Crystal & Space group & Case & Functional & Remark & Result & experimental value \\
\hline
TaMo5N6 (tantalum molybdenum nitride) & Cm & - & PBE & - & enthalpy of formation -0.44 eV per atom & - \\
PdIn2 intermetallic & R3m & on the lattice of AuIn2 & PBE & - & mean nearest-neighbor separation 2.814 Å; Pd-site bond length averaged over the 6 nearest neighbours 2.816 Å & - \\
β-quartz BeF2 & - & - & PBEsol & - & lattice parameter a 4.884 Å; lattice parameter c 5.351 Å; ρ_calc 2.118 g/cm^3; mean nearest-neighbor separation 1.551 Å & a = 4.9, c = 5.38 Å (diffraction); BeF2 (amorphous): density 1.986 g/cm³ (298 K) \\
Ga2In2S3Te & - & two-dimensional structure & PBE & - & electron affinity χ 4.43 eV & - \\
NiFe intermetallic & P4/nmm & -2% biaxial strain in the (110) plane & r2SCAN & - & magnetic moment per atom 1.70 μ_B/atom & unstrained Fe0.5Ni0.5 (alloy, Fm-3m): saturation moment per atom 1.69 μB (experimental value quoted from Swartzendruber et al.) \\
La2Au2GeIn & P3m1 & +2% uniaxial strain along [1-100] & r2SCAN & - & mean atomic volume 25.3 A^3/atom & - \\
Ba2CaHf3O9 (barium calcium hafnium oxide) & P-3m1 & - & r2SCAN & doubtful & hole effective mass (harmonic mean over directions) 1.298 m_0 & - \\
BAl3Sb4 & Pmm2 & - & r2SCAN & - & average DOS within approximately ±0.2 eV of the Fermi level 0.299 states/eV per atom & - \\
TaRhCo2 & P4/mmm & -0.75% biaxial strain in the (100) plane & r2SCAN+rVV10 & - & average DOS within approximately ±0.2 eV of the Fermi level 0.660 states/eV per atom; average electron speed at the Fermi level 3.487 10⁵ m/s & - \\
BP & - & two-dimensional structure & PBEsol+D3(BJ) & without LO-TO splitting & top zone-centre optical mode 977 cm^-1 & - \\
In2Ga2AlN5 (indium gallium aluminum nitride) & Imm2 & - & MACE-MPA-0 (machine-learned potential) & without LO-TO splitting & top zone-centre optical mode 687 cm^-1 & - \\
SnCdMgGeO6 & R3 & +3% biaxial strain in the (0001) plane & PBEsol & - & calculated direct band gap 1.374 eV & - \\
AlGa5As3Sb3 & P3m1 & - & PBE & - & mean atomic volume 26.8 A^3/atom & - \\
Cs2NaAlCl6 (cesium sodium aluminum chloride) & Fm-3m & - & HSE06 & - & calculated direct band gap 5.595 eV & - \\
Au9InSn2 & P2 & +3.6% biaxial strain in the (001) plane & PBEsol & doubtful & energy relative to the unstrained structure 12.29 meV atom⁻¹ & - \\
Al3PAs2 & I-4m2 & - & PET-OMat-S (machine-learned potential) & - & lowest optical-branch frequency at the BZ center (negative for an imaginary mode) 90.56 cm^-1 & - \\
Fe2Si3 (iron silicide) & P-4c2 & - & PBEsol & - & enthalpy of formation -0.55 eV per atom & - \\
MnGa2O4 & Fd-3m & +3% uniaxial strain along [110] & MACE-MPA-0+D3(BJ) (machine-learned potential) & - & mean atomic volume 11.2 A^3/atom & - \\
MgO (magnesium oxide) & - & - & rigid-ion Morse (force field) & - & mean atomic volume 9.5 A^3/atom & volume 9.35 Å³/atom (300 K, diffraction) \\
ZrNbNi2 intermetallic & Pm & - & AM05 & - & calculated VBM–CBM gap 0.00 eV & - \\
ScSbSe2Te2 & P-6m2 & - & PBE+D3(BJ) & - & mean atomic volume 26.7 A^3/atom & - \\
Al2CS & R3m & -2.4% biaxial strain in the (0001) plane & HSE06@PBE & - & calculated direct band gap 2.679 eV & - \\
Sr2MgTeO6 & P4/mmm & P4/mmm order with 67% unlike pairs & r2SCAN+D4+SOC & - & energy relative to the Fm-3m ordering 140.8 meV atom⁻¹ & - \\
MgInAlO4 & R3m & - & PET-OMat-S (machine-learned potential) & - & mean atomic volume 11.5 A^3/atom & - \\